{"compound": "Zn2(BO3)Cl", "space_group": "No. 167", "method": "hybrid DFT (HSE06)", "theoretical least direct gap [eV]": 5.60, "theoretical band gap with spin-orbit coupling [eV]": 5.43}
{"compound": "BiClF2", "space_group": "No. 63", "method": "hybrid DFT (HSE06)", "theoretical least direct gap [eV]": 4.63, "theoretical band gap with spin-orbit coupling [eV]": 3.78, "theoretical least direct gap with spin-orbit coupling [eV]": 3.85}
{"compound": "Pb3Zr2TiO9", "space_group": "No. 8", "method": "hybrid DFT (HSE06)", "theoretical least direct gap [eV]": 3.93, "theoretical band gap with spin-orbit coupling [eV]": 3.70, "theoretical least direct gap with spin-orbit coupling [eV]": 3.70}
{"compound": "CuGaTeSe", "space_group": "Cc", "experiment": "CuGaTeSe (I-42d): band gap = 1.5 eV (film, optical transmittance and reflectance)", "method": "hybrid DFT (HSE06)", "theoretical least direct gap [eV]": 1.36, "theoretical band gap with spin-orbit coupling [eV]": 1.22, "theoretical least direct gap with spin-orbit coupling [eV]": 1.22}
{"compound": "PbInVCl6", "space_group": "No. 149", "method": "hybrid DFT (HSE06)", "theoretical least direct gap [eV]": 1.84, "theoretical band gap with spin-orbit coupling [eV]": 1.82}
{"compound": "Rb2Sb4O11", "space_group": "No. 12", "method": "hybrid DFT (HSE06)", "theoretical least direct gap [eV]": 3.91, "theoretical band gap with spin-orbit coupling [eV]": 3.87, "theoretical least direct gap with spin-orbit coupling [eV]": 3.91}
{"compound": "C19H15OP", "space_group": "No. 2", "method": "r²SCAN+rVV10", "theoretical least direct gap [eV]": 2.35}
{"compound": "tricalcium phosphate", "space_group": "No. 166", "method": "hybrid DFT (HSE06)", "theoretical least direct gap [eV]": 7.48, "theoretical band gap with spin-orbit coupling [eV]": 7.47}
{"compound": "Cs4(O2)6Cl", "space_group": "No. 204", "method": "hybrid DFT (HSE06)", "theoretical least direct gap [eV]": 1.30}
{"compound": "CsLiDy2S4", "space_group": "No. 63", "method": "hybrid DFT (HSE06)", "remark": "4f levels left out", "theoretical least direct gap [eV]": 2.89}
{"compound": "C4H4BrN2NaO3", "space_group": "No. 15", "method": "hybrid DFT (HSE06)", "theoretical least direct gap [eV]": 4.47, "theoretical band gap with spin-orbit coupling [eV]": 4.42}
{"compound": "BaMnBr5", "space_group": "No. 15", "method": "hybrid DFT (HSE06)", "theoretical least direct gap [eV]": 1.51}